Calculated properties

tetragonal Sc₃Ir₂Tl (P4/mmm) | r²SCAN+SOC | atomic volume 19 A^3/atom
tetragonal MgLa₄Ga (P4/mmm) | PET-MAD-S 1.6 (machine-learned potential) | ΔEf -0.2 eV/atom
tetragonal ZrWMo₂Si₈ (P4/mmm) | PET-OMat-S (machine-learned potential) | lowest q = 0 optical phonon frequency ν_opt (minus sign if imaginary) 93.30 cm^-1
monoclinic Ba₂SrCaSe₄ (P2/m) | PBEsol | directionally averaged hole effective mass (harmonic mean) 0.442 mₑ | polycrystalline shear modulus in the Voigt-Reuss-Hill approximation 25.88 GPa | isotropic Young's modulus in the Voigt–Reuss–Hill (VRH) scheme 64.86 GPa | VRH Poisson's ratio 0.253 | speed of sound (longitudinal, polycrystalline) 4.047 km/s
orthorhombic NbMo₄Si (Amm2), under uniaxial strain of +2% in the [001] direction | r²SCAN+SOC | theoretical band gap 0.0 eV
tetragonal CeSnO₄ (P4/mmm), superlattice, 1/1 stacking | LAK | atomic volume 12 A^3/atom
cubic WO₂ (Fm3̄m), biaxially strained by +0.5% in the (001) plane | HSE06 | atomic volume 10 A^3/atom [experimental value: unstrained WO2 (P21/c): volume 11.09 Å³/atom (diffraction)]
Co9CuPd2 (Immm) | HSE12s (remark: doubtful: the cell isn't fully relaxed) | total magnetic moment per atom 1.8 Bohr magnetons per atom
rhombohedral BaSrBiAsO₆ (R3) | PBEsol (remark: without LO-TO splitting) | highest optical phonon frequency at Γ 662 cm^-1
tetragonal La₄SnPb₃O₄ (I4mm) | r2SCAN | frequency of the highest optical mode at Γ in the computed cell 498.6 cm^-1 | mixing energy relative to LaSnO and LaPbO in the P4/nmm structure 1.888 meV atom⁻¹
orthorhombic Ca₂SiO₄ (Fddd) | PBE0+SOC (remark: without LO-TO splitting) | highest optical phonon frequency at Γ 936 cm^-1
orthorhombic SrLaKSSe₂ (Cmcm) | HSE06 | theoretical band gap 3.0 eV
tetragonal CdSnZn₂Te₄ (I4̄) | HSE12+SOC | theoretical direct gap Eg,dir 1.897 eV
trigonal InPbO₃ (P3̄1m) | MACE-MPA-0 (machine-learned potential) | incompressibility 49 GPa
VMo3Cu4Al4 (I4mm), at 16 GPa | r2SCAN | cell parameter a 4.309 Å | c-axis lattice parameter 16.51 Å | mass density 7.592 g/cc | avg. NN distance rNN 2.486 Å | minimum distance from V to its nearest neighbors 2.488 Å | maximum first-shell bond length around vanadium 3.047 Å
orthorhombic SiO₂ (C222₁), under uniaxial strain of +3% in the [001] direction | HSE06+BSE | lowest direct exciton binding energy 1.363 eV | index of refraction at 589 nm (excitons included) 1.544 [experimental value: unstrained SiO2 (quartz, P3121): refractive index 1.54 (natural); unstrained SiO2 (α-quartz, P3121): exciton binding energy 0.6 eV (single crystal, approximate, absorption edge minus first exciton peak)]
orthorhombic CSe (Pnma), under an applied pressure of 1 GPa | HSE06+D3 | atomic volume 27 A^3/atom
YGa (Cmcm) | HSE12s | near-Fermi-level density of states (DOS, window half-width ≈ 0.4 eV) 0.601 states/eV per atom
orthorhombic NbSi₂ (Cmcm), under biaxial strain of +2.4% in the (001) plane, other dimensions fixed | MACE-MPA-0 (machine-learned potential) | lowest q = 0 optical phonon frequency ν_opt (minus sign if imaginary) 58.08 cm^-1
L12 Mn3Ge (Pm-3m), +2.4% uniaxial strain along [001] | WC | near-Fermi-level density of states (DOS, window half-width ≈ 0.2 eV) 1.143 states/eV per atom | ⟨vF⟩ 1.377 10⁵ m/s | DOS spin polarization near EF -52.40 % | largest on-site spin moment 2.349 Bohr magnetons [experimental value: unstrained Mn3Ge (Pm-3m): ordered moment 0.87 μB (powder, for Mn, saturation magnetisation per Mn)]
Rb2CdO2 (I4/mmm) | mBEEF | atomic volume 26 A^3/atom
orthorhombic Al₅P₃O₃ (Pmm2) | SevenNet-0 (machine-learned potential) (remark: without LO-TO splitting) | highest optical phonon frequency at Γ 913 cm^-1
Ruddlesden–Popper Sr₃Ti₂O₇ | mTASK | theoretical direct gap Eg,dir 3.208 eV
Zn3In2Se6 (R3) | r2SCAN | orientationally averaged electronic relative permittivity εr,∞ 6.628 | long-wavelength index of refraction (isotropic average) 2.575
MgCd2WN4 (I-42m) | r2SCAN (remark: without LO-TO splitting) | highest optical phonon frequency at Γ 887 cm^-1
tetragonal La₂AsTe (P4/mmm) | LDA | atomic volume 30 A^3/atom
trigonal ZrNbS₃Te (P3m1) | HSE06 | near-Fermi-level density of states (DOS, window half-width ≈ 0.2 eV) 0.450 states/eV per atom
tetragonal Ga₂Te₃ (I4₁md) | PET-OMat-S (machine-learned potential) | atomic volume 37 A^3/atom
monoclinic AuSbO₂ (P2₁/m) | PBEsol | directionally averaged hole effective mass (harmonic mean) 1.415 mₑ | polycrystalline shear modulus in the Voigt-Reuss-Hill approximation 15.43 GPa | isotropic Young's modulus in the Voigt–Reuss–Hill (VRH) scheme 41.82 GPa | frequency of the highest optical mode at Γ in the computed cell 597.6 cm^-1 | VRH Poisson's ratio 0.355 | speed of sound (longitudinal, polycrystalline) 2.732 km/s
tetragonal BaSrCa₂Bi₂O (I4mm) | PBEsol | electron band mass 0.13 mₑ
orthorhombic In₃GaAs₃Sb (Pmm2) | r²SCAN+D4 (remark: doubtful: it includes the strain energy of another functional's geometry) | ΔEf -0.3 eV/atom
rhombohedral Ga₇N₂P₄As (R3m) | HSE06 | theoretical band gap 0.0 eV